Q: What does HSE give for SrCu2O2 (I4_1/amd, #141) (uniaxial strain ∥ [001]: -1%)?
A: The calculated lowest direct band-gap energy E_dir is 3.245 eV.
Measurements on unstrained SrCu2O2 (tetragonal, I41/amd) find a band gap of 3.3 eV (direct).

Q: What does HISS give for CuAl3As2Se2 (P-4m2, #115) (with the lattice vectors of CuAl3As2Te2)?
A: The calculated lowest direct band-gap energy E_dir is 1.975 eV.

Task: estimate the HSE result for In5AlAs6 (P3m1, #156) (uniaxial strain ∥ [1-100]: -2.25%).
Answer: calculated lowest direct band-gap energy E_dir 0.618 eV, energy relative to the unstrained structure 3.704 meV per atom and σ (uniaxial, tension positive) -1.899 GPa

Task: estimate the HSE result for A-La2O3.
Answer: calculated lowest direct band-gap energy E_dir 5.386 eV
In experiments on La2O3 (C-form, Ia-3), the optical gap is 5.6 eV (film, onset of strong absorption, UV absorption edge).

Task: estimate the rSCAN result for calcite CaCO3 (R-3c).
Answer: calculated lowest direct band-gap energy E_dir 5.796 eV

Task: estimate the HSE result for MgCdHgS3 (Imm2, #44).
Answer: calculated lowest direct band-gap energy E_dir 2.036 eV

Q: What does RS-DDH give for zincblende BP (F-43m, #216)?
A: The calculated lowest direct band-gap energy E_dir is 4.162 eV.
Experiment gives BP (F-43m) a smallest direct gap of 4.25 eV (film, photo- and electroreflectance).

Task: estimate the RS-DDH result for C3ClN (P21/m).
Answer: calculated lowest direct band-gap energy E_dir 6.753 eV

Task: estimate the DFT-LDA result for ordered GeS0.5Se1.5 (Cm, #8) ((001) in-plane biaxial strain of -2.4%).
Answer: calculated lowest direct band-gap energy E_dir 0.870 eV

Task: estimate the rSCAN result for CsInBr2 (C2/c, #15).
Answer: calculated lowest direct band-gap energy E_dir 2.578 eV

Task: estimate the HSE06+D3(BJ) result for Ca2PbBr6 (C2/m, #12) ((001) in-plane biaxial strain of +2.4%).
Answer: calculated lowest direct band-gap energy E_dir 4.249 eV, energy relative to the unstrained structure 3.797 meV per atom and ⟨σ∥⟩ (tension positive) 0.758 GPa

Q: What does HSE give for ZnH2CdO2Cl2 (P3m1, #156)?
A: The calculated lowest direct band-gap energy E_dir is 4.120 eV and the directional harmonic mean hole mass ⟨1/mh*⟩⁻¹ is 1.272 m_0.

Q: What does DFT-LDA give for wurtzite BeO (P6_3mc, #186) (sheared by +5.4% between the [11-20] and [0001] axes)?
A: The calculated lowest direct band-gap energy E_dir is 7.477 eV.
When unstrained BeO (wurtzite, P63mc) is measured, the band gap is 10.6 eV.

Q: What does HSE give for CsRbLi4BiSb (Pmm2, #25) (P = 4 GPa)?
A: The calculated lowest direct band-gap energy E_dir is 1.405 eV.

Q: What does WC give for anatase-type ZrO2?
A: The calculated lowest direct band-gap energy E_dir is 4.100 eV.
When ZrO2 (monoclinic, P21/c) is measured, the smallest direct gap is 5.3 eV (electron energy loss spectroscopy).

Task: estimate the HSE03 result for ordered Mg0.5Zn0.5Se (P-4m2, #115) (P = 6 GPa).
Answer: calculated lowest direct band-gap energy E_dir 3.052 eV

Task: estimate the DFT-LDA result for PbTiO3 (C2/m, #12) (remark: doubtful).
Answer: calculated lowest direct band-gap energy E_dir 2.547 eV

Task: estimate the HSE result for AlB2N3 (Imm2, #44).
Answer: calculated lowest direct band-gap energy E_dir 4.793 eV

Q: What does HSEsol give for SnZrI6 (R-3, #148)?
A: The calculated lowest direct band-gap energy E_dir is 1.844 eV.

Q: What does HSE give for Hg2AlBiO6 (R3) (on the lattice of Cd2AlBiO6)?
A: The calculated lowest direct band-gap energy E_dir is 1.481 eV.

Q: What does DSH give for GaAl2N3 (Immm, #71) (P = 6 GPa)?
A: The calculated lowest direct band-gap energy E_dir is 5.088 eV.
When GaAl2N3 (alloy, P63mc) is measured, the band gap is 4.87 eV (film, optical transmittance and reflectance).

Q: What does DD-RSH-CAM give for AlBN2 (Pmn2_1, #31) ((100) in-plane biaxial strain of +1%)?
A: The calculated lowest direct band-gap energy E_dir is 6.859 eV.

Q: What does PBE0 give for AlB2P2As (Imm2)?
A: The calculated lowest direct band-gap energy E_dir is 1.783 eV.

Task: estimate the r²SCAN result for rock-salt AgBr (Fm-3m).
Answer: calculated lowest direct band-gap energy E_dir 3.206 eV
Measurements on AgBr (phase not stated) find a smallest direct gap of 4.44 eV (4.2 K, exciton peak plus binding energy, optical absorption).

Task: estimate the r²SCAN+D3(BJ)-ATM result for ScRbO2 (P6_3/mmc, #194).
Answer: calculated lowest direct band-gap energy E_dir 1.779 eV

Task: estimate the PBE0-1/3 result for Cs5H3F2 (C2/m, #12).
Answer: calculated lowest direct band-gap energy E_dir 5.174 eV

Task: estimate the HISS result for NaIrTe2 (P-3m1).
Answer: calculated lowest direct band-gap energy E_dir 1.923 eV, directional harmonic mean hole mass ⟨1/mh*⟩⁻¹ 0.567 m_0, Voigt–Reuss–Hill shear modulus 31.39 GPa, Young's modulus (Voigt–Reuss–Hill average) 78.92 GPa, C11 141.6 GPa and C12 43.28 GPa

Q: What does GGA-PBEsol give for Ca6SnO8 (Fm-3m, #225)?
A: The calculated lowest direct band-gap energy E_dir is 3.250 eV.

Task: estimate the r²SCAN result for CdMg3S3Se (R3m, #160).
Answer: calculated lowest direct band-gap energy E_dir 2.771 eV

Task: estimate the rev-vdW-DF2 result for Pb2Cd2S3Se (R-3m, #166).
Answer: calculated lowest direct band-gap energy E_dir 0.789 eV

Q: What does HSE give for InAl5N6 (P31m, #157)?
A: The calculated lowest direct band-gap energy E_dir is 4.399 eV.

Q: What does HSE give for In2AlSb3 (C222_1, #20)?
A: The calculated lowest direct band-gap energy E_dir is 0.899 eV.